Calculated properties

When unstrained Cu2ZnSnSe4 (I-42m) is measured, the volume is 22.93 Å³/atom (diffraction). When stannite Cu₂ZnSnSe₄ (under biaxial strain of +1.6% in the (001) plane) is calculated with GGA-PBEsol, the mean atomic volume is 23.0 Å^3/atom.

We ran rev-vdW-DF2 on TaSnTe₄ (P6̄m2, #187) and found that its mean atomic volume is 29.2 Å^3/atom.

Measurements on Ni3Fe (Pm-3m) find a volume of 11.14 Å³/atom (diffraction). When Ni3Fe (I4/mmm) is calculated with MEAM (force field), the mean atomic volume is 11.2 Å^3/atom.

We ran MACE-MPA-0 (machine-learned potential) on CoNiAl (P3m1, #156) (under biaxial strain of -2.25% in the (101̄0) plane) and found that its mean atomic volume is 11.6 Å^3/atom.

When Cu₂GaN₂I (I4̄m2, #119) is calculated with GGA-PBEsol, the mean atomic volume is 13.4 Å^3/atom.

Experimentally, Ca3SiO (Pnma) has a volume of 20.98 Å³/atom (diffraction). When Ca3SiO (Imma) is calculated with PET-OMAD-S+D3(BJ) (machine-learned potential), the mean atomic volume is 19.4 Å^3/atom.

We ran CHGNet 0.3.0 (machine-learned potential) on CuCo₂O₃ (P3m1, #156) (at 16 gigapascals) (remark: doubtful: it relaxed to a cell whose proportions differ from the given one's by over 8%) and found that its mean atomic volume is 10.5 Å^3/atom.

We ran LDA on Ni₅Zn₂Al₃ (P4/mmm, #123) (under biaxial strain of +1% in the (100) plane) and found that its mean atomic volume is 11.3 Å^3/atom.

We ran SevenNet-l3i5 (machine-learned potential) on K₂S₂O₄ClF (Pm, #6) (uniaxially strained by -2% along [100]) and found that its mean atomic volume is 21.5 Å^3/atom.

When CoRuGeSi (P4mm, #99) (under biaxial strain of -2% in the (110) plane) is calculated with MACE-MPA-0 (machine-learned potential), the mean atomic volume is 12.8 Å^3/atom.

We ran r²SCAN on ordered Ga₀.₅Al₀.₅As (P4̄m2, #115) and found that its mean atomic volume is 22.8 Å^3/atom.

When RbKO (P4/nmm, #129) is calculated with GGA-PBEsol, the mean atomic volume is 23.5 Å^3/atom.

Experiment gives AgCl (Fm-3m) a volume of 21.33 Å³/atom (diffraction). We ran r²SCAN on TlI-type AgCl (Cmcm, #63) and found that its mean atomic volume is 20.4 Å^3/atom.

In experiments on Sc3BTl (Pm-3m), the volume is 18.47 Å³/atom (diffraction). When Sc₃BTl (Pm3̄m, #221) is calculated with GGA-PBEsol, the mean atomic volume is 19.8 Å^3/atom.

When PdTe2 (P-3m1) at ambient pressure is measured, the volume is 23.90 Å³/atom (113 K, diffraction). We ran CHGNet 0.3.0 (machine-learned potential) on CdI2-type PdTe₂ (at 2 gigapascals) and found that its mean atomic volume is 24.3 Å^3/atom.

We ran SevenNet-0 (machine-learned potential) on Cs₄HFCl₂ (Cmmm, #65) and found that its mean atomic volume is 35.6 Å^3/atom.

We ran rev-vdW-DF2 on CuSn₃O₄ (P4mm, #99) and found that its mean atomic volume is 16.8 Å^3/atom.

We ran SevenNet-0+D3(BJ) (machine-learned potential) on BiAlO₃ (I4/mcm, #140) and found that its mean atomic volume is 10.7 Å^3/atom.

We ran PBE+D3(BJ) on InGaSeTe (P6̄m2, #187) and found that its mean atomic volume is 29.6 Å^3/atom.

We ran GGA-PBEsol on AlB₃As₄ (P4̄3m, #215) (under biaxial strain of -3% in the (001) plane) and found that its mean atomic volume is 15.2 Å^3/atom.

When In2BSb3 (I-4m2) is calculated with GGA-PBEsol, the mean atomic volume is 28.4 Å^3/atom.

When Li2ClBr (P3m1) is calculated with SevenNet-l3i5 (machine-learned potential), the mean atomic volume is 23.5 Å^3/atom.

We ran GGA-PBEsol on In₂Al₃NP₄ (R3m, #160) and found that its mean atomic volume is 20.2 Å^3/atom.

We ran SevenNet-0 (machine-learned potential) on CuZr (Cmcm, #63) and found that its mean atomic volume is 17.6 Å^3/atom.

Experimentally, PbHfO3 (Pbam) at ambient pressure has a volume of 13.97 Å³/atom (diffraction). We ran GGA-PBE on cubic perovskite PbHfO₃ (at 2 gigapascals) and found that its mean atomic volume is 14.2 Å^3/atom.

We ran PBE+D3(BJ) on Sn₂W₂S₇Se (Pm, #6) and found that its mean atomic volume is 20.4 Å^3/atom.

When Sr2TiHfO6 (P4/mmm) is calculated with SevenNet-l3i5 (machine-learned potential), the mean atomic volume is 13.2 Å^3/atom.

When PbMgSe₂ (R3m, #160) is calculated with LDA, the mean atomic volume is 27.7 Å^3/atom.

When K₃W₄O₁₂ (Im3̄m, #229) (at 16 gigapascals) is calculated with MACE-MPA-0 (machine-learned potential), the mean atomic volume is 12.3 Å^3/atom.

When SnSi₅Ge₆ (Pm, #6) is calculated with GGA-PBE, the mean atomic volume is 23.1 Å^3/atom.

When BaCoCO₂ (P4/mmm, #123) is calculated with CHGNet 0.3.0 (machine-learned potential), the mean atomic volume is 13.1 Å^3/atom.

Experimentally, BaI2 (Pnma) has a volume of 42.18 Å³/atom (diffraction). When hexagonal BaI₂ is calculated with PBEsol+D3(BJ), the mean atomic volume is 38.3 Å^3/atom.